Within r2SCAN, NiWMo2 [Cmm2, No. 35] (+0.8% uniaxial strain along [100]) is found to have a density of states within about 0.2 eV of the Fermi level of 0.739 states/eV per atom and a mean Fermi velocity of 4.753 10⁵ m/s. Within PBEsol, Co3NiSi8 [C2/m, No. 12] (-0.5% biaxial strain in the (001) plane) is found to have a lattice constant a of 12.44 Å, a lattice constant b of 3.743 Å, a lattice constant c of 6.542 Å, a density of 5.092 g/cm³, a mean distance to the nearest neighbour of 2.290 Å and a shortest distance from Ni to its first shell of neighbours of 2.318 Å. Within PBE, molybdenum diboride [P6_3/mmc, No. 194] (at 16 GPa) is found to have a volume of 8.8 Å³ per atom. In experiments on MoB2 (P6/mmm) at ambient pressure, the volume is 8.14 Å³/atom (diffraction). Ti3Co3Ge2Si [P-6] (+4.5% shear strain between [11-20] and [1-100]) was studied in r2SCAN+rVV10, where its density of states within about 0.2 eV of the Fermi level equals 0.693 states/eV per atom. Ca3SiSe [Imma, No. 74] (-1% biaxial strain in the (001) plane) was studied in MACE-MPA-0+D3(BJ) (machine-learned potential) (remark: without LO-TO splitting), where its top optical phonon equals 246 cm⁻¹. Within PBE, ordered Na0.5Li0.5Si [Imm2, No. 44] is found to have a volume of 26.5 Å³ per atom. Within PBEsol, Sr2TiRuO6 [P4/mmm] is found to have a density of states within about 0.2 eV of the Fermi level of 0.351 states/eV per atom, a spin polarisation near the Fermi level of 18.26 % and a largest spin moment on one atom of 0.343 μB. A two-dimensional crystal of thallium iodide (+1% biaxial strain in its plane) was studied in PBE, where its ionization potential equals 5.42 eV. Within PBE+D2, CoCuAl [Pm, No. 6] (at 7.5 GPa) is found to have a net moment of 0.18 μB per atom. A sheet of Sb2STe2 was studied in r2SCAN+D3(BJ) (remark: doubtful), where its ionization potential equals 4.93 eV. Within SevenNet-0 (machine-learned potential), MgPb [P4/mmm, No. 123] (+3.6% biaxial strain in the (001) plane, other dimensions held) (remark: doubtful: it relaxed to a cell whose proportions differ from the given one's by over 8%; without LO-TO splitting) is found to have a top optical phonon of 111 cm⁻¹. Within MACE-MPA-0 (machine-learned potential), Sr2Hg4TlIn [R-3m, No. 166] (-1.2% uniaxial strain along [0001]) is found to have an energy relative to the unstrained cell of 0.493 meV/atom and a uniaxial stress, positive in tension of -0.478 GPa. Within PBE, cubic perovskite rubidium manganese fluoride (remark: doubtful: it includes the strain energy of another functional's geometry) is found to have an energy of formation of -2.56 eV per atom. Within optB88-vdW, aluminum [I-43d, No. 220] is found to have a volume of 18.4 Å³ per atom. Experimentally, Al (Fm-3m) has a volume of 16.60 Å³/atom (diffraction). Within HSE06@PBE, ordered Mg0.25Zn0.75O [P3m1, No. 156] is found to have a computed band gap of 2.87 eV. Experimentally, Mg0.25Zn0.75O (alloy, P63mc) has a band gap of 3.83 eV (film, optical absorption). K2ScBO4 [F-43m] was studied in HSE06, where its computed band gap equals 4.42 eV. L12 Au3Ni was studied in rSCAN (remark: doubtful), where its density of states within about 0.2 eV of the Fermi level equals 0.557 states/eV per atom. HfSiC2 [Cm, No. 8] (+6.75% shear strain between [010] and [100]) was studied in HSE03 (remark: doubtful: the k-points may have missed a band edge, or a crossing of bands), where its computed band gap equals 1.30 eV. ordered W0.5Mo0.5N [P3m1, No. 156] (+1% biaxial strain in the (0001) plane) was studied in vdW-DF-cx, where its computed band gap equals 0.00 eV. Within PBE, VTiC2 [R-3m, No. 166] is found to have a density of 5.348 g/cm³, a mean distance to the nearest neighbour of 2.108 Å, a lattice constant a of 2.996 Å, a lattice constant c of 14.72 Å and a mean distance from the V site to its 6 nearest neighbours of 2.095 Å. Within LDA, HfWTi2O8 [Cm, No. 8] (+4.5% uniaxial strain along [010]) is found to have a density of states within about 0.4 eV of the Fermi level of 0.300 states/eV per atom, an energy relative to the unstrained cell of 24.41 meV/atom and a uniaxial stress, positive in tension of 14.02 GPa. FePt2Ni5 [P4/mmm, No. 123] (+0.75% biaxial strain in the (001) plane) was studied in EAM (force field), where its energy relative to the unstrained cell equals 0.603 meV/atom and its mean in-plane stress, positive in tension equals 1.113 GPa. CaZn2Cu3 [Cmmm] (-3% uniaxial strain along [100]) was studied in PW91 (remark: doubtful: the k-mesh, or the interpolation on it, may be too coarse), where its density of states within about 0.2 eV of the Fermi level equals 0.464 states/eV per atom. Within PBE, hexagonal zinc selenide (+2.4% biaxial strain in the (10-10) plane) is found to have a computed band gap of 0.93 eV. As measured, unstrained ZnSe (wurtzite, P63mc) has a band gap of 2.8 eV (0 K, direct).